r²SCAN run on Li2CoS2 (space group I212121) finished: average volume per atom = 17.0 Å^3/atom
PBE run on Mn3O8Zn2 (space group C2/m, #12) finished: average volume per atom = 10.5 Å^3/atom
r²SCAN+rVV10 run on LuBi3O4Se2 (space group Cm) finished: average volume per atom = 18.9 Å^3/atom
r²SCAN run on I4KMnNa (space group I-4, #82) finished: average volume per atom = 51.0 Å^3/atom
r²SCAN run on AlCoFe2 (space group F-43m, #216) finished: average volume per atom = 11.7 Å^3/atom
r²SCAN+U run on CrCs2F6V (space group C2/m, #12) finished: average volume per atom = 18.8 Å^3/atom
r²SCAN+D4 run on Lu2O13Te5 (space group P-1, #2) finished: average volume per atom = 14.8 Å^3/atom; vs experiment: volume = 14.93 Å³/atom (diffraction)
r²SCAN run on CTi (space group P63/mmc, #194) finished: average volume per atom = 10.4 Å^3/atom; vs experiment: CTi (Fm-3m): volume = 10.13 Å³/atom (diffraction)
r²SCAN run on Cu3FeK2S4 (space group C222, #21) finished: average volume per atom = 19.4 Å^3/atom
r²SCAN run on Mn3O8Ti3 (space group R-3m, #166) finished: average volume per atom = 11.3 Å^3/atom
r²SCAN run on Cs4AgF5 (space group I4) finished: average volume per atom = 24.4 Å^3/atom
r²SCAN run on AlI6MgNa (space group P-1, #2) finished: average volume per atom = 39.8 Å^3/atom
r²SCAN+rVV10 run on Ge2KPt (space group R-3m, #166) finished: average volume per atom = 23.6 Å^3/atom
PBE run on NaBiO2 (space group C2/c) finished: average volume per atom = 16.1 Å^3/atom; vs experiment: volume = 15.60 Å³/atom (diffraction)
r²SCAN run on Bi4Pb2Sb2Te11 (space group R-3m, #166) finished: average volume per atom = 35.5 Å^3/atom
r²SCAN run on Cs2F6Hf (space group P-3m1, #164) finished: average volume per atom = 19.5 Å^3/atom; vs experiment: volume = 19.65 Å³/atom (diffraction)
r²SCANh run on Lu2O4Yb (space group Fd-3m, #227) finished: average volume per atom = 14.9 Å^3/atom
r²SCAN+rVV10 run on tetragonal Mn2NiGa (space group I-4m2) finished: average volume per atom = 12.6 Å^3/atom
r²SCAN run on B2O3 (space group C2, #5) finished: average volume per atom = 9.7 Å^3/atom; vs experiment: B2O3 (P3121): volume = 9.05 Å³/atom (diffraction)
PBE run on O4SiSrZn (space group P1, #1) finished: average volume per atom = 14.1 Å^3/atom
r²SCAN run on FeRuAl2 (space group I4/mmm) finished: average volume per atom = 13.1 Å^3/atom
r²SCAN+rVV10 run on AgBa3FeS5 (space group P-1, #2) finished: average volume per atom = 26.7 Å^3/atom
HSE06 run on KO8ScW2 (space group P-3m1, #164) finished: average volume per atom = 18.0 Å^3/atom
r²SCAN run on Al4Fe2GaZn (space group Cmmm, #65) finished: average volume per atom = 15.4 Å^3/atom